Calculated properties

[PBE] ordered TiSi₀.₅Ge₀.₅ [P2/m, No. 10], -3.6% [100] uniaxial strain, lateral dimensions fixed: minimum optical phonon frequency ω_min at the Γ point (imaginary modes negative) = 97.83 cm^-1
[PBE] tetragonal ZrO₂ (remark: doubtful): minimum optical phonon frequency ω_min at the Γ point (imaginary modes negative) = 73.18 cm^-1, birefringence (ne − no) = -0.158 [measured: ZrO2 (baddeleyite, P21/c): size of the birefringence = 0.07 (greatest minus least index)]
[r2SCAN] ordered KCl₀.₇₅Br₀.₂₅ [R-3m, No. 166]: minimum optical phonon frequency ω_min at the Γ point (imaginary modes negative) = 52.71 cm^-1, orientationally averaged electronic relative permittivity εr,∞ = 2.303
[SevenNet-0 (machine-learned potential)] ordered Si₀.₅Ge₂.₅P₄ [Pm, No. 6]: minimum optical phonon frequency ω_min at the Γ point (imaginary modes negative) = -109.9 cm^-1
[PBE] Cu₂Ir [P-3m1, No. 164], ε_biax = -4.5% in the (0001) plane, all other strains zero: minimum optical phonon frequency ω_min at the Γ point (imaginary modes negative) = 90.96 cm^-1
[MACE-MPA-0 (machine-learned potential)] YGdCuO4 [Cmcm]: minimum optical phonon frequency ω_min at the Γ point (imaginary modes negative) = -133.2 cm^-1
[EAM (force field)] PtCo [P6₃/mmc, No. 194]: minimum optical phonon frequency ω_min at the Γ point (imaginary modes negative) = 55.86 cm^-1
[PBE] TaAlO₄ [Cmmm, No. 65]: minimum optical phonon frequency ω_min at the Γ point (imaginary modes negative) = 94.35 cm^-1, orientationally averaged electronic relative permittivity εr,∞ = 4.656, mean long-wavelength refractive index = 2.158
[PBEsol+D3(BJ)] ordered W₀.₅Mo₀.₅Se₂ [P-6m2, No. 187]: minimum optical phonon frequency ω_min at the Γ point (imaginary modes negative) = 36.61 cm^-1, orientationally averaged electronic relative permittivity εr,∞ = 14.57, mean long-wavelength refractive index = 3.817
[PBE+D3(BJ)] ordered In₀.₂₅Ga₀.₇₅Te [P3m1, No. 156]: minimum optical phonon frequency ω_min at the Γ point (imaginary modes negative) = 19.68 cm^-1
[SevenNet-0 (machine-learned potential)] Al₂CoCu [Fm-3m, No. 225], at the lattice parameters of IrCoAl₂: minimum optical phonon frequency ω_min at the Γ point (imaginary modes negative) = 80.13 cm^-1
[r2SCAN] LiPdGa2 [Fm-3m], +2.4% biaxial strain in the (001) plane, other dimensions held: minimum optical phonon frequency ω_min at the Γ point (imaginary modes negative) = 121.7 cm^-1
[PBE] InAg3O2 [R-3m]: minimum optical phonon frequency ω_min at the Γ point (imaginary modes negative) = 31.71 cm^-1
[r2SCAN] Al₂AsN [P4/mmm, No. 123], -3% strain applied along the [100] axis: minimum optical phonon frequency ω_min at the Γ point (imaginary modes negative) = -347.4 cm^-1
[PBE+D3] Sb2Te3 [R-3m], +4.5% uniaxial strain along [11-20]: minimum optical phonon frequency ω_min at the Γ point (imaginary modes negative) = 52.08 cm^-1
[PBEsol] ordered GaP₀.₅As₀.₅ [P3m1, No. 156], at the lattice parameters of In₂PAs: minimum optical phonon frequency ω_min at the Γ point (imaginary modes negative) = 70.99 cm^-1
[r2SCAN] β-Zr₂N₂S, [1-100], [11-20] shear strain component = +1.5%: minimum optical phonon frequency ω_min at the Γ point (imaginary modes negative) = 69.43 cm^-1, orientationally averaged electronic relative permittivity εr,∞ = 8.586, mean long-wavelength refractive index = 2.930
[LDA] marcasite FeS₂, ε_biax = +2% in the (001) plane, all other strains zero: minimum optical phonon frequency ω_min at the Γ point (imaginary modes negative) = 205.9 cm^-1
[CHGNet 0.3.0 (machine-learned potential)] ordered Si₀.₃₇₅Ge₀.₆₂₅ [P-43m, No. 215], (001) in-plane biaxial strain of -1%: minimum optical phonon frequency ω_min at the Γ point (imaginary modes negative) = 22.09 cm^-1
[SevenNet-0+D3(BJ) (machine-learned potential)] CdKSb [P4/nmm, No. 129], -1.5% strain applied along the [110] axis: minimum optical phonon frequency ω_min at the Γ point (imaginary modes negative) = 33.70 cm^-1
[WC] alpha-WSi₂: minimum optical phonon frequency ω_min at the Γ point (imaginary modes negative) = 258.1 cm^-1
[SevenNet-l3i5 (machine-learned potential)] Ge₂NCl, ultrathin sheet: minimum optical phonon frequency ω_min at the Γ point (imaginary modes negative) = -100.2 cm^-1
[PBEsol] NaCO₂ [P2₁/c, No. 14], -1% strain applied along the [010] axis: minimum optical phonon frequency ω_min at the Γ point (imaginary modes negative) = 54.45 cm^-1, orientationally averaged electronic relative permittivity εr,∞ = 2.360, mean long-wavelength refractive index = 1.536 [measured: unstrained NaCO2 (P21/c): refractive index = 1.524 (at 589 nm, middle principal value)]
[PBE] InSb-I, +2% [001] uniaxial strain, lateral dimensions fixed: minimum optical phonon frequency ω_min at the Γ point (imaginary modes negative) = 158.9 cm^-1
[non-SCC DFTB (tight binding)] 4H-SiC, +2.4% [1-100] uniaxial strain, lateral dimensions fixed: minimum optical phonon frequency ω_min at the Γ point (imaginary modes negative) = 194.0 cm^-1
[PET-MAD-S 1.6 (machine-learned potential)] RbAgI2 [P-3m1]: minimum optical phonon frequency ω_min at the Γ point (imaginary modes negative) = 49.21 cm^-1
[r2SCAN] rutile TiO2 [P42/mnm], -0.75% biaxial strain in the (001) plane: minimum optical phonon frequency ω_min at the Γ point (imaginary modes negative) = 82.78 cm^-1
[SevenNet-l3i5 (machine-learned potential)] NbTe₂, ultrathin sheet: minimum optical phonon frequency ω_min at the Γ point (imaginary modes negative) = 71.73 cm^-1
[PBE] ordered Sc₀.₅In₀.₅N [P4/mmm, No. 123], P = 1.5 GPa: minimum optical phonon frequency ω_min at the Γ point (imaginary modes negative) = 146.8 cm^-1
[vdW-DF-cx] ScInSiS [P3m1]: minimum optical phonon frequency ω_min at the Γ point (imaginary modes negative) = 82.83 cm^-1
[PET-OMat-S+D3(BJ) (machine-learned potential)] TaLuO₄ [R-3m, No. 166]: minimum optical phonon frequency ω_min at the Γ point (imaginary modes negative) = 38.83 cm^-1
[PBE] VHfN₂ [P-6m2, No. 187]: minimum optical phonon frequency ω_min at the Γ point (imaginary modes negative) = 140.4 cm^-1